r²SCAN+rVV10 predicts that BiPb₂TlO₄ (Cmm2, #35) has a shear modulus of elasticity of 16 GPa and a Young's modulus of 41 GPa.
r²SCAN+U gives SrMn3O4 (P63mc) a shear modulus of elasticity of 18 GPa and a Young's modulus of 50 GPa.
r²SCAN+rVV10 gives Bi₂GaLi₃ (Ibam, #72) a shear modulus of elasticity of 17 GPa and a Young's modulus of 42 GPa.
r²SCAN predicts that Ba3SiO (Pnma) has a shear modulus of elasticity of 22 GPa and a Young's modulus of 57 GPa.
r²SCAN gives scandium(III) oxide (Sc₂O₃) (R3̄c, #167) a shear modulus of elasticity of 89 GPa and a Young's modulus of 231 GPa. In the lab, Sc2O3 (Ia-3) shows a shear modulus of 90.52 GPa (sonic resonance) and a Young's modulus of 229 GPa (powder, sonic resonance).
r²SCAN+U gives Cu3FeRh4O9 (C2/m) a shear modulus of elasticity of 46 GPa and a Young's modulus of 126 GPa.
r²SCAN gives MoW₂MgN₆ (R3m, #160) a shear modulus of elasticity of 222 GPa and a Young's modulus of 542 GPa.
r²SCAN+U+rVV10 gives Cr₅LiSi₈O₂₄ (P1̄, #2) a shear modulus of elasticity of 31 GPa and a Young's modulus of 79 GPa.
r²SCAN predicts that Li₂B₃O₄N (Cmc2₁, #36) has a shear modulus of elasticity of 120 GPa and a Young's modulus of 295 GPa.
r²SCAN predicts that MoCrBi₂O₆ (R3, #146) has a shear modulus of elasticity of 51 GPa and a Young's modulus of 135 GPa.
r²SCAN gives Ti2Fe2C (Fd-3m) a shear modulus of elasticity of 107 GPa and a Young's modulus of 262 GPa.
r²SCAN gives Co₃Mo₄Ti (R3̄m, #166) a shear modulus of elasticity of 88 GPa and a Young's modulus of 233 GPa.
r²SCAN predicts that Cr₄ScCuS₈ (F4̄3m, #216) has a shear modulus of elasticity of 33 GPa and a Young's modulus of 89 GPa.
r²SCAN gives RhSc₃Mn₂Na₄S₁₀ (P3m1, #156) a shear modulus of elasticity of 32 GPa and a Young's modulus of 83 GPa.
r²SCAN gives Y2V3Ni (C2) a shear modulus of elasticity of 17 GPa and a Young's modulus of 46 GPa.
r²SCAN+U gives InFeNiO₄ (P2₁/m, #11) a shear modulus of elasticity of 57 GPa and a Young's modulus of 153 GPa.